Calculated properties

| Crystal | Symmetry | System | Method | Remark | Result | measured |
|---|---|---|---|---|---|---|
| orthorhombic RbO | Immm | - | rSCAN | - | volume 22.0 Å³ per atom | - |
| LuSi2TaO8 | I-4 | on the lattice of LaSi2TaO8 | HSE06+BSE | doubtful | binding energy of the lowest direct exciton 0.912 eV; energy of the lowest bright exciton 4.097 eV; refractive index at 589 nm with excitons 2.166 | - |
| trigonal Zn2MgO3 | P31m | - | DFT (r2SCAN) | - | calculated smallest direct gap 2.025 eV | Zn2MgO3 (alloy, P63mc): band gap 3.99 eV (film, optical transmission) |
| hexagonal Zr2HfB6 | P6/mmm | - | hybrid DFT (HSE06) | - | energy of formation -1.10 eV per atom | - |
| orthorhombic Ga3Al2N4P | Imm2 | - | hybrid DFT (HSE06) | doubtful | mean electron mass 0.25 electron masses | - |
| monoclinic Pb2SrCs2Se2S2 | C2/m | - | DFT (r2SCAN) | - | volume 35.3 Å³ per atom | - |
| orthorhombic Mo2TiTa | Cmmm | - | hybrid DFT (HSE06) | - | calculated band gap 0.00 eV | - |
| trigonal Sn3NbS8 | P-3m1 | at p = 1 GPa | DFT (LDA) | without LO-TO splitting | top optical phonon 343 cm⁻¹ | - |
| rhombohedral GaAlSrB2O7 | R3 | biaxially strained by +3% in the (0001) plane | DFT (r2SCAN) | - | volume 14.8 Å³ per atom | - |
| orthorhombic V6B3C | Amm2 | fixed Mo6B3C cell | DFT (r2SCAN) | - | mean distance to the nearest neighbour 2.150 Å; mean distance from the V site to its first shell of neighbours 2.493 Å | - |
| Mo4SiCN2 | Pmm2 | - | HISS | - | calculated band gap 0.00 eV | - |
| tetragonal Al3Au5 | P4/mmm | - | DFT-PBEsol | - | density of states within about 0.2 eV of the Fermi level 0.263 states/eV per atom | - |
| Sc2AlN3 | Pmmm | - | PET-OMAD-S (machine-learned potential) | - | shear modulus (Hill average) 164.0 GPa; Young's modulus (Hill average) 391.8 GPa; Poisson's ratio (Hill average) 0.195; longitudinal speed of sound in a polycrystal 10.07 km/s; transverse speed of sound in a polycrystal 6.198 km/s; elastic Debye temperature 935.7 K | - |
| tetragonal NiRhAl4 | I422 | - | hybrid DFT (HSE06) | - | bulk modulus 96 GPa | - |
| orthorhombic AlGaScN3 | Imm2 | - | DFT-PBEsol | - | energy of formation -1.15 eV per atom | - |
| L21 SnCo2Mn | - | biaxially strained by +3% in the (001) plane | DFT (LDA) | - | calculated band gap 0.00 eV | - |
| tetragonal MoCs2F5 | P4/mmm | - | DFT-PBEsol | not the ground state; without LO-TO splitting | top optical phonon 501 cm⁻¹ | - |
| GeP2 | Pa-3 | - | DFT-PBEsol | - | resistivity at 300 K 14.7 μΩ cm | - |
| GaAl4P2As3 | I-4m2 | -1.5% uniaxial strain along [110] | rev-vdW-DF2 | - | calculated smallest direct gap 1.487 eV | - |
| trigonal ordered Ga0.75Al0.25As | P3m1 | - | hybrid DFT (HSE06) | - | energy of formation -0.50 eV per atom | - |
| rhombohedral LaKO2 | R-3m | at p = 2.5 GPa | PET-MAD-S 1.6 (machine-learned potential) | - | mean lattice thermal conductivity at 300 K 6.316 W/(m K); lattice thermal conductivity across the c axis at 300 K 7.754 W/(m K); lattice thermal conductivity along the c axis at 300 K 3.440 W/(m K); mean lattice thermal conductivity at 300 K with a single isotope of each element 6.341 W/(m K) | - |
| rhombohedral LiPdBa2 | R3m | fixed Ba2NiLi cell | DFT-PBEsol | without LO-TO splitting | top optical phonon 366 cm⁻¹ | - |
| orthorhombic Au2Y3 | Cmmm | - | DFT (LDA) | - | density of states within about 0.2 eV of the Fermi level 1.121 states/eV per atom | - |
| orthorhombic AgZnCa3Ba | Imm2 | - | r2SCAN+SOC | doubtful: it includes the strain energy of another functional's geometry | energy of formation -0.15 eV per atom | - |
| rhombohedral ordered Sc0.4In0.4Al0.2N | R-3m | - | DFT-PBEsol | - | mean electron mass 0.43 electron masses | - |
| hexagonal Cu3W4 | P6/mmm | - | LAK | - | density of states within about 0.2 eV of the Fermi level 0.766 states/eV per atom | - |
| SnGe5Si2 | Cmm2 | +3% biaxial strain in the (001) plane | HISS+SOC | - | energy relative to the unstrained cell 18.61 meV/atom; mean in-plane stress, positive in tension 4.149 GPa | - |
| rhombohedral Zn2Au2Pd | R-3m | at p = 4.5 GPa | SevenNet-0 (machine-learned potential) | without LO-TO splitting | top optical phonon 157 cm⁻¹ | - |
| tetragonal SnCs2Cl2I2 | I4/mmm | - | DFT-PBEsol | doubtful | mean electronic relative permittivity 4.870; long-wavelength refractive index (mean over directions) 2.207 | - |
| tetragonal Mn2NbZr | P4/mmm | - | DFT (r2SCAN) | - | net moment 0.14 μB per atom | - |
| rhombohedral MoNb3S8 | R3m | biaxially strained by -1.5% in the (0001) plane | vdW-DF-cx | - | calculated band gap 0.00 eV | - |
| Ti2Se | P63/mmc | -2.4% biaxial strain in the (0001) plane | hybrid DFT (HSE06) | - | calculated band gap 0.00 eV | - |